{"formula": "Cd₂InSbO₆", "sg": "R3, #146", "case": "+0.75% strain applied along the [0001] axis", "xc": "PBEsol+D3(BJ)", "calculated band gap [eV]": 0.71}
{"formula": "Lu₃PbC", "sg": "Pm3̄m, #221", "xc": "WC", "calculated band gap [eV]": 0.00}
{"formula": "Ba₃In₂O₆", "sg": "I4/mmm, #139", "case": "(001) plane strained biaxially by -2.4%, remaining dimensions unchanged", "xc": "SCAN0", "calculated band gap [eV]": 3.29, "lab value": "unstrained Ba3In2O6 (tetragonal, I4/mmm): band gap = 2.8 eV (powder)"}
{"formula": "Ni₂MnFe", "sg": "Pmm2, #25", "xc": "mBEEF", "calculated band gap [eV]": 0.00}
{"formula": "CsNa₂As", "sg": "R3̄m, #166", "xc": "mBEEF", "calculated band gap [eV]": 0.73}
{"formula": "MoTe₂", "case": "nanosheet, in-plane ε_xx = ε_yy = +1.6%", "xc": "PBEsol", "calculated band gap [eV]": 0.00}
{"formula": "Li5HF4", "sg": "R-3m", "case": "+1.5% biaxial strain in the (0001) plane", "xc": "r²SCAN", "calculated band gap [eV]": 6.01}
{"formula": "CaVAsO₆", "sg": "P312, #149", "xc": "LC-ωPBE", "calculated band gap [eV]": 8.49}
{"formula": "monoclinic HfO₂", "sg": "P2₁/c, #14", "xc": "DD-RSH-CAM", "calculated band gap [eV]": 6.72, "lab value": "band gap = 5.7 eV (monoclinic)"}
{"formula": "Mg₃RuPd₂InGa₂", "sg": "Amm2, #38", "xc": "AM05", "calculated band gap [eV]": 0.00}
{"formula": "C₄H₉N", "sg": "P2₁/c, #14", "xc": "LDA", "calculated band gap [eV]": 3.77}
{"formula": "AgHfBi2Te4", "sg": "P2/m", "case": "at 2 GPa", "xc": "LDA", "calculated band gap [eV]": 0.00}